Janus SnSSe (P3m1), neutral vacant S site, 27-atom cell by PBE+D3(BJ) => calculated widest gap near the Fermi level 0.302 eV, calculated gap between filled and empty levels 0.302 eV [lab value: SnSSe (alloy, P-3m1): band gap = 1.59 eV (nanostructure, diffuse reflectance)]
HfNbCN (R3m), O substituting for N, 14.3% O by rev-vdW-DF2 => density of states within about 0.4 eV of the Fermi level 0.314 states/eV per atom
MoZrN₂ (P6̄m2) by MACE-MPA-0 (machine-learned potential) (remark: doubtful: it relaxed to a cell whose proportions differ from the given one's by over 8%; without LO-TO splitting) => highest zone-center phonon 461 cm-1
B₂NP (P3m1), neutral P on the B site (4-fold site), 36-atom cell, from the pure elements by LAK (remark: doubtful: it includes the strain energy of another functional's geometry) => formation energy 6.18 eV
TaScO₄ (I4̄m2) by GGA-PBEsol => volume 13.1 Å³/atom
Mg3Zn2O5 (C2/m), (100) surface, 17.5 Å film by PBE+D3(BJ) => calculated band gap 0.00 eV
CdSnSb2 (R3m), Al substituting for Sn, 1 in 7 by r²SCAN (remark: doubtful: it includes the strain energy of another functional's geometry) => substitution energy -0.32 eV
PtIrSi₂ (P2₁/m) by GGA-PBE => density of states within about 0.2 eV of the Fermi level 0.130 states/eV per atom
MoW₃GeSi₇ (Pm), neutral vacant Si site (site 2 of 7), 24-atom cell, from the pure elements by rev-vdW-DF2 (remark: doubtful: it includes the strain energy of another functional's geometry) => formation energy 2.48 eV
Ge2Si3 (P-1), Al substituting for Si (next to 3 Ge and 1 Si), 1 in 18 by optB88-vdW (remark: doubtful: it includes the strain energy of another functional's geometry) => substitution energy 0.13 eV
IrCo₂PdSi₈ (P2/m) by LDA => density 6.499 g/cm³, mean distance to the nearest neighbour 2.296 Å, lattice constant a 6.618 Å, lattice constant b 3.822 Å, lattice constant c 6.842 Å, β of the conventional cell 108.8 °
Zr₂GeSiO₈ (I4̄), substitutional Hf on the Zr site (site 2 of 2), 1 in 4 by GGA-PBE (remark: doubtful) => lattice constant c 10.63 Å, change in volume per atom -0.165 %